With optPBE-vdW, we obtain for SrFeRhP2 (No. 119) a volume of 17.9 Å³ per atom.

Calculations on NiMoO3 (No. 148) ((0001)-plane biaxial strain: -1%) with DFT (PBEsol) yield a volume of 9.8 Å³ per atom.

With PBEsol+D3, we obtain for MgZn5 (No. 187) a volume of 14.5 Å³ per atom.

Calculations on MgPt2In (No. 139) ((001)-plane biaxial strain: +1.5%) with DFT (PBEsol) yield a volume of 16.5 Å³ per atom.

With MACE-MPA-0 (machine-learned potential), we obtain for GeSi3 (Cmme) a volume of 22.1 Å³ per atom.

With PET-MAD-S 1.6 (machine-learned potential), we obtain for hexagonal diamond Si (No. 194) a volume of 20.2 Å³ per atom. Experimentally, Si (Fd-3m) has a volume of 20.02 Å³/atom (diffraction).

With hybrid DFT (HSE06), we obtain for Lu2ZrRh (No. 123) a volume of 22.6 Å³ per atom.

With r²SCAN+D3(BJ)+SOC, we obtain for In2Ga2As3Sb (P3m1) (+1.6% uniaxial strain along [1-100]) a volume of 27.0 Å³ per atom.

Calculations on SnC (No. 136) with MS-PBEl yield a volume of 17.1 Å³ per atom.

Calculations on CaBiTe3 (No. 12) with vdW-DF3-opt2 yield a volume of 40.0 Å³ per atom.

With DFT (PBEsol), we obtain for NaRhBr6 (No. 148) a volume of 26.4 Å³ per atom.

Calculations on CuBi2ReO6 (No. 12) with hybrid DFT (HSE06) yield a volume of 13.6 Å³ per atom.

With DFT (PBEsol), we obtain for Al5P3As2 (I-4m2) a volume of 21.4 Å³ per atom.

Calculations on ZrScRh10 (No. 12) with hybrid DFT (HSE06) yield a volume of 14.4 Å³ per atom.

With DFT (PBEsol), we obtain for GaAl4P2As3 (No. 119) (-0.75% [110] uniaxial strain) a volume of 21.7 Å³ per atom.

With r²SCAN+rVV10, we obtain for ZnGeAs2 (No. 33) a volume of 22.3 Å³ per atom. In experiments on ZnGeAs2 (I-42d), the volume is 22.40 Å³/atom (diffraction).

With r²SCAN+SOC, we obtain for Y2Ag3Pt3P2 (Fmm2) a volume of 18.4 Å³ per atom.

With DFT (r2SCAN), we obtain for SrMgAgSn2 (I-4m2) (+1.5% uniaxial strain along [001]) a volume of 26.7 Å³ per atom.

With r²SCAN+D3(BJ)-ATM, we obtain for BaAg2Ga3 (P6/mmm) a volume of 21.1 Å³ per atom.

Calculations on NaHClBr (No. 8) ((100)-plane biaxial strain: +1.5%) with DFT (r2SCAN) yield a volume of 25.6 Å³ per atom.

Calculations on Sn2C (No. 225) with hybrid DFT (HSE06) yield a volume of 20.8 Å³ per atom.

Calculations on SnSiO4 (No. 82) with DFT (r2SCAN) yield a volume of 17.9 Å³ per atom.

With hybrid DFT (HSE06), we obtain for L21 MnCo2Si ((001)-plane biaxial strain: +0.5%) a volume of 11.0 Å³ per atom. Measurements on unstrained MnCo2Si (Fm-3m) find a volume of 11.09 Å³/atom (diffraction).

With SevenNet-l3i5 (machine-learned potential), we obtain for Cd4Zn3S6Se (No. 160) ((0001)-plane biaxial strain: -1%) a volume of 23.7 Å³ per atom.

With r²SCAN0, we obtain for InRhF6 (No. 148) a volume of 13.1 Å³ per atom.

Calculations on HgIn2Te4 (No. 111) with AM05 yield a volume of 35.6 Å³ per atom. In experiments on HgIn2Te4 (I-4), the volume is 33.81 Å³/atom (diffraction).

With MACE-MPA-0 (machine-learned potential), we obtain for Fe3Al2Sn (P-3m1) a volume of 13.0 Å³ per atom.

With hybrid DFT (HSE06), we obtain for Sr2Cd4AlInSi2 (No. 5) (pressurized to 0.5 GPa) a volume of 23.9 Å³ per atom.

Calculations on Hg3ZnSeTe3 (No. 25) with PET-OMAD-S (machine-learned potential) yield a volume of 31.4 Å³ per atom.

Calculations on Nb2WB6 (No. 166) with rSCAN yield a volume of 9.0 Å³ per atom.

With DFT-LDA, we obtain for scheelite-type CaMoO4 (I41/a) a volume of 12.2 Å³ per atom. Experiment gives CaMoO4 (I41/a) a volume of 12.98 Å³/atom (diffraction).

With PET-OMat-S (machine-learned potential), we obtain for SnSi3 (No. 164) a volume of 23.9 Å³ per atom.